Calculated properties

Calculations on Rb2CrF8 (space group Pnma) with r2SCAN+rVV10 yield a net magnetic moment of 0.0 μB/atom.

Calculations on BaCaO6Ti2 (space group P4/mmm) with hybrid DFT (HSE06) yield a volume of 12 Å³/atom.

Calculations on InNi6Zn3 (space group P21/m) with r2SCAN+rVV10 yield a volume of 12 Å³/atom.

Calculations on W5Si3 (space group I4/mcm) with DFT (r2SCAN) yield a net magnetic moment of 0.0 μB/atom.

With DFT (r2SCAN), we obtain for Ga2S2Te (space group Cc) a density of 4.39 g/cm³, an energy above competing phases of 76 meV/atom and a cohesive energy of 3.38 eV/atom.

With r2SCAN+rVV10, we obtain for the (110) surface of KSn3Te4 (space group Cmmm) a surface energy of 0.3 J/m2.

With DFT (r2SCAN), we obtain for the (001) surface of Mg2MnNb2O8 (space group C2/c) a surface energy of 1.1 J/m2.

With DFT (r2SCAN), we obtain for NOZr6 (space group R32) a volume of 18 Å³/atom.

Calculations on OPt32 (space group Pm-3m) (NM calculation) with DFT (r2SCAN) yield a density of 20.73 g/cm³, a cohesive energy of 5.49 eV/atom and a states at Fermi level of 1.833 per eV per atom.

Calculations on olivine-type CaGeMnO4 with HSE06 (on a learned potential's structures, which DFT didn't relax again where its forces were small, with any size correction from that potential's own relaxations, and in HSE06's lattice) (remark: here with no correction for the supercell's size) yield a migration barrier for interstitial Cu along the easiest path, by HSE06 of 1.235 eV.

With G0W0 with spin-orbit coupling, we obtain for RuSeTe (space group P213) a theoretical band gap of 0.5 eV.

With DFT (r2SCAN), we obtain for K2Zn3Se4 (space group Ibam) a binding energy of a hydrogen-like donor of 31.4 meV, an orbital radius of a hydrogen-like donor of 21.1 Å and a static permittivity that screens a point charge of 11.0.

With DFT (r2SCAN), we obtain for the (20-21) surface of GdNiZn (space group P-62m) a surface energy of 1.3 J/m2.

With DFT (r2SCAN), we obtain for Ir3O8Rb2 (space group R-3m) a shear modulus of 32 GPa and a Young's modulus of 84 GPa.

Calculations on CdHgSTe (space group R3m) with NEVPT2 yield an energy of Co²⁺'s ⁴T1(F) band of 0.604 eV and an energy of Co²⁺'s ⁴T1(P) band of 2.23 eV.

Calculations on an interstitial C atom (C_i) in Hf5N4Sc (space group C2/m) with DFT (r2SCAN) yield a binding energy of one added C atom of 2.78 eV, a volume that one added C atom takes up of 1.5 Å³ and a change of the cell's net moment with one C atom added of 0.00 μB.

With DFT (r2SCAN), we obtain for BaO7Si2Zn2 (space group Cmcm) a bulk modulus of 97 GPa.

With r2SCAN+rVV10, we obtain for the (11-23) surface of TeZn (space group P63mc) (remark: perhaps lowered by a distortion) a surface energy of 0.5 J/m2. Experimentally, TeZn (F-43m) has a surface energy of 0.56 J/m² ((110) face, fracture energy, fracture experiments).

With DFT (r2SCAN), we obtain for the (01-12) surface of Ga2Sc3Zn (space group P-3m1) a surface energy of 1.5 J/m2.

Calculations on β-HgS (space group F-43m) with DFT (r2SCAN) yield a volume of 26 Å³/atom. Experiment gives it a volume of 25.05 Å³/atom (diffraction).

With r2SCAN+rVV10, we obtain for Cs4TlBi3 (space group P21/c) a density of 6.19 g/cm³, an energy above competing phases of 40 meV/atom, a cohesive energy of 2.10 eV/atom and a states at Fermi level of 0.11 per eV per atom.

With hybrid DFT (HSE06), we obtain for α-BiO5PbV a theoretical least direct gap of 4.06 eV and a theoretical band gap with spin-orbit coupling of 3.82 eV.

With r2SCAN+U ΔSCF, scaled to measurement, we obtain for Ba2O11P2SeZn2 (space group P21/c) an estimated energy of Ce³⁺'s lowest 4f-5d absorption of 4.28 eV.

With vdW-DF-cx, we obtain for AsInTe3 (space group P21/m) a theoretical band gap of 0.0 eV.

Calculations on Sr2TeF2 (space group I4/mmm) with DFT (r2SCAN) yield a shear modulus of 27 GPa and a Young's modulus of 68 GPa.

Calculations on Ba8O24Sb4Zr3 (space group P-3m1) with hybrid DFT (HSE06) yield a theoretical band gap of 3.9 eV.

With DFT (r2SCAN), we obtain for GeZr2 (space group I4/mcm) a net magnetic moment of 0.0 μB/atom.

Calculations on Cu2In2S5Zn (space group Cm) with hybrid DFT (HSE06) yield a theoretical least direct gap of 1.16 eV and a theoretical band gap with spin-orbit coupling of 1.16 eV.

Calculations on AlCuP2S6 (space group R3) with r2SCAN+D4 yield a bulk modulus of 36 GPa.

Calculations on Be8IrS16Zn7 (space group P1) with hybrid DFT (HSE06) yield a theoretical band gap of 1.6 eV.

Calculations on the (011) surface of RhSe32Te7 (space group P1) with r2SCAN+rVV10 (remark: perhaps lowered by a distortion) yield a surface energy of 0.2 J/m2.

With r2SCAN+rVV10, we obtain for BBaBiS4 (space group C2/m) an elongation of the equilibrium shape of 1.86, a flatness of the equilibrium shape of 1.13, a share of the equilibrium shape on its main form of face of 27 %, a mean surface energy of the equilibrium shape of 0.356 J/m², a formation energy of a 5 nm particle of -1.047 eV per atom and a sphericity of the equilibrium shape of 0.86.